DFT results

HSE06+D3 run on PdPtBr4 in P2/c finished: theoretical minimum direct band gap = 1.99 eV, bandgap calculated with spin–orbit coupling (SOC) = 1.43 eV, ρ = 6.45 g/cm^3, decomposition energy ΔEd (compound minus competing phases) = 23 meV per atom
DFT-HSE06 run on LuHO (lutetium oxyhydride) in F4̄3m, #216 finished: theoretical minimum direct band gap = 5.60 eV
DFT-HSE06 run on Cs3PdBr in Cmcm finished: theoretical minimum direct band gap = 1.04 eV
DFT-HSE06 run on KCuZnTe₂ in I4̄m2, #119 finished: theoretical minimum direct band gap = 2.04 eV
DFT-HSE06 run on zinc silicate-III finished: theoretical minimum direct band gap = 4.66 eV, ρ = 4.20 g/cm^3, decomposition energy ΔEd (compound minus competing phases) = 13 meV per atom; vs measured: Zn2SiO4 (rhombohedral, R-3): density 4.2 g/cm³; Zn2SiO4 (willemite, R-3): band gap 5.4 eV
DFT-HSE06 run on KNa2BN2 in I4/mmm finished: theoretical minimum direct band gap = 3.57 eV
DFT-r2SCAN run on LiAlSi₂O₆ in Fmm2, #42 finished: theoretical minimum direct band gap = 5.83 eV
DFT-PBE run on KPbLuF6 in P31c finished: theoretical minimum direct band gap = 4.77 eV
r²SCAN+U+rVV10 run on RbMnCl₄ in R3̄, #148 finished: theoretical minimum direct band gap = 1.13 eV
DFT-HSE06 run on SiNBr in Pca2₁, #29 finished: theoretical minimum direct band gap = 5.75 eV
DFT-HSE06 run on La₂LuCl₉ in P321, #150 finished: theoretical minimum direct band gap = 6.50 eV, ρ = 2.60 g/cm^3, decomposition energy ΔEd (compound minus competing phases) = 52 meV per atom
DFT-PBE run on AlSbO4 in Pnc2 finished: theoretical minimum direct band gap = 1.85 eV
r²SCAN+rVV10 run on CsLaSe₂ in R3̄m, #166 finished: theoretical minimum direct band gap = 2.74 eV
DFT-HSE06 run on YCuTe2 in P3m1 finished: theoretical minimum direct band gap = 2.10 eV
DFT-HSE06 run on SbTeI in C2/m finished: theoretical minimum direct band gap = 1.70 eV
DFT-HSE06 run on CoCrO₄ (cobalt(II) chromate) in I4̄, #82 finished: theoretical minimum direct band gap = 2.50 eV
DFT-HSE06 run on Li₂ZrBr₄Cl₂ in C2/m, #12 finished: theoretical minimum direct band gap = 3.96 eV
r²SCAN+rVV10 run on BaTe2 in I4/mcm finished: theoretical minimum direct band gap = 1.52 eV
DFT-HSE06 run on Ra₄Ba₂Au₃As₃ in P3̄m1, #164 finished: theoretical minimum direct band gap = 1.08 eV
DFT-HSE06 run on ordered AgBr₀.₅Cl₀.₅ in P3m1, #156 finished: theoretical minimum direct band gap = 2.56 eV, ρ = 4.66 g/cm^3, decomposition energy ΔEd (compound minus competing phases) = 3 meV per atom
DFT-HSE06 run on CaZrO₃ (calcium zirconium oxide) in R3̄, #148 finished: theoretical minimum direct band gap = 6.59 eV, ρ = 4.37 g/cm^3, decomposition energy ΔEd (compound minus competing phases) = 7 meV per atom; vs measured: CaZrO3 (perovskite type, Pnma): density 4.621 g/cm³ (X-ray cell volume)
DFT-HSE06 run on ordered PdSe₀.₅S₁.₅ in P1, #1 finished: theoretical minimum direct band gap = 1.75 eV
DFT-PBE run on Na3NiH5 in P4/nmm finished: theoretical minimum direct band gap = 0.74 eV
r²SCANh run on kyawthuite (bismuth antimonate) in C2/c, #15 finished: theoretical minimum direct band gap = 3.79 eV, ρ = 8.19 g/cm^3, decomposition energy ΔEd (compound minus competing phases) = 69 meV per atom
DFT-PBE run on 1T-Li₂MnO₂ finished: theoretical minimum direct band gap = 2.03 eV
DFT-HSE06 run on ordered Cs₀.₇₅Li₀.₂₅Sn in Cmcm, #63 finished: theoretical minimum direct band gap = 0.56 eV
DFT-r2SCAN run on KBC4N4 in I41/a finished: theoretical minimum direct band gap = 6.72 eV
r²SCAN+rVV10 run on Rb2CuVS4 in Fddd finished: theoretical minimum direct band gap = 1.43 eV
DFT-HSE06 run on ordered LaI₂.₂₅Br₀.₇₅ in Pm, #6 finished: theoretical minimum direct band gap = 2.73 eV
DFT-HSE06 run on monoclinic wolframite scandium niobate finished: theoretical minimum direct band gap = 5.17 eV; vs measured: band gap 4.8 eV (monoclinic wolframite-type, powder, UV-vis diffuse reflectance)
DFT-r2SCAN run on PaTaO₅ in Pma2, #28 finished: theoretical minimum direct band gap = 2.90 eV
DFT-r2SCAN run on ordered Rb₀.₅Li₀.₅PS₃ in C2, #5 finished: theoretical minimum direct band gap = 2.86 eV